Computed values

Na2SiMoN4 (I-4, no. 82), on the lattice of Na2GeMoN4 | DFT (r2SCAN) | elastic stiffness constant C33 111.9 GPa | elastic stiffness constant C44 60.55 GPa | Hill-averaged Poisson ratio 0.212 | aggregate compressional wave velocity VP 6.365 km/s | S-wave velocity of the polycrystalline material 3.847 km/s | Debye characteristic temperature from elastic data 523.6 K
SnGe6Se3Te4 (R3m, no. 160) | SCAN+rVV10 | theoretical Eg^dir 0.462 eV
AlV2 (I4/mmm, no. 139) | HSEsol | min. optical phonon freq. at Γ (imag. as negative) 289.5 cm-1
Pb5Se2S2Te (Immm, no. 71) | hybrid DFT (HSE06) | volumetric mass density 7.865 g/cm^3 | nearest-neighbor distance averaged over all atoms 3.022 angstrom | a 4.346 angstrom | cell parameter along the b axis 6.185 angstrom | unit-cell parameter c 21.77 angstrom | mean bond length between the Pb site and its 6 nearest neighbours 3.084 angstrom
Ni2Cu2LiLa (P-3m1, no. 164) | PET-OMat-S (machine-learned potential) | ΔEf -0.1 eV atom⁻¹
Al4N3As (Cm, no. 8) | PET-OMat-S (machine-learned potential) | volume 13 Å^3/atom
RuK2F6 (P-3m1, no. 164) | DFT-PBEsol | elastic stiffness constant C13 16.63 GPa | elastic stiffness constant C33 39.94 GPa | elastic stiffness constant C44 7.46 GPa | maximum local spin moment 1.251 Bohr magnetons | Hill-averaged Poisson ratio 0.329 | aggregate compressional wave velocity VP 3.402 km/s
GeSeTe, 2D sheet, +1% biaxial strain in its plane | SevenNet-0 (machine-learned potential) (remark: without LO-TO splitting) | maximum zone-center phonon frequency (no LO-TO splitting) 212 cm-1
Ba4SnGeBi4 (Cm), +2.4% biaxial strain in the (010) plane | DFT (r2SCAN) | a 13.52 angstrom | cell parameter along the b axis 4.641 angstrom | unit-cell parameter c 13.76 angstrom | volumetric mass density 6.553 g/cm^3 | nearest-neighbor distance averaged over all atoms 3.142 angstrom | shortest bond length from Bi to its first coordination sphere 2.841 angstrom
AlFe2Mn (F-43m, no. 216) | DFT (LDA) (remark: not the ground state; doubtful: the run may have ended in a false, metastable or unconverged electronic or spin state) | ΔEf -0.1 eV atom⁻¹
Al3Ni3Co2 (Amm2, no. 38) | optB88-vdW | magnetization M 0.1 μB/atom
VAg3Sc3Te8 (R-3m, no. 166) | PET-OMat-S (machine-learned potential) | Voigt–Reuss–Hill shear modulus 10.28 GPa | modulus of elasticity (Hill average) 28.58 GPa | elastic stiffness constant C11 63.43 GPa | elastic stiffness constant C12 29.17 GPa | elastic stiffness constant C13 37.14 GPa | elastic stiffness constant C33 57.95 GPa
Hg2GeTe4 (I-4), -2% biaxial strain in the (100) plane | hybrid DFT (HSE06) | theoretical Eg^dir 0.755 eV | strain energy 3.275 meV per atom | average in-plane stress (σxx + σyy)/2 (tensile > 0) -0.793 GPa; vs experiment: unstrained Hg2GeTe4 (I-4): band gap 0.4 eV (polycrystal, Goldsmid-Sharp estimate from the measured Seebeck maximum)
Cu2Rh3 (R-3m, no. 166) | TM | ΔEf 0.0 eV atom⁻¹
MnRh2In (P4/mmm), -2% biaxial strain in the (001) plane | rMS-RPBEl | N(E) within ~0.2 eV of EF 0.611 states/eV per atom | average electron speed at the Fermi level 2.896 10⁵ m/s | spin polarization near EF 66.92 % | maximum local spin moment 3.848 Bohr magnetons
InMoMg2O6 (R3, no. 146), -1% biaxial strain in the (0001) plane | DFT (LDA) | magnetization M 0.1 μB/atom